Simulation summary

L10 FeNi, +2% biaxial strain in the (001) plane by AM05 -> density of states within about 0.2 eV of the Fermi energy 0.653 states/eV per atom, mean Fermi speed 4.535 10⁵ m/s, spin polarisation near the Fermi level -43.65 %, largest local magnetic moment (spin contribution) 2.601 μB, E(ε) − E(0) 6.732 meV per atom, mean biaxial stress (tension positive) 4.959 GPa; vs observed: unstrained FeNi (alloy, Fm-3m): ordered moment 2.6 μB (for Fe, neutron diffuse scattering)
PtPdSe2S2 [P21], +1.5% uniaxial strain along [100] by rev-vdW-DF2 -> cell parameter a 5.713 Å, b-axis lattice constant 7.699 Å, lattice constant c 5.737 Å, ρ_calc 6.890 g/cc, nearest-neighbor distance averaged over all atoms 2.311 Å, minimum first-shell distance around Pd 2.348 Å
Sb₂Se₂Te, nanosheet, +4.5% biaxial strain in its plane by HSE06@PBE -> calculated band-gap energy 0.70 eV
CoAg [P6̄m2] by PBEsol -> net spin moment 0.88 μ_B/atom
YbC6 [P63/mmc] by LAK (remark: 4f levels left out) -> calculated band-gap energy 0.00 eV; vs observed: band gap 0 eV (a metal, no gap)
CrTaC₂ [P4/mmm] by rSCAN -> calculated band-gap energy 0.00 eV
MgAl₂CSi [P3m1], at 3 GPa by TPSS -> mean atomic volume 14.7 Å³/atom
Zr₂SSeTe₂ [P3m1], +2% uniaxial strain along [1-100] by PBE+D3(BJ) -> mean atomic volume 26.3 Å³/atom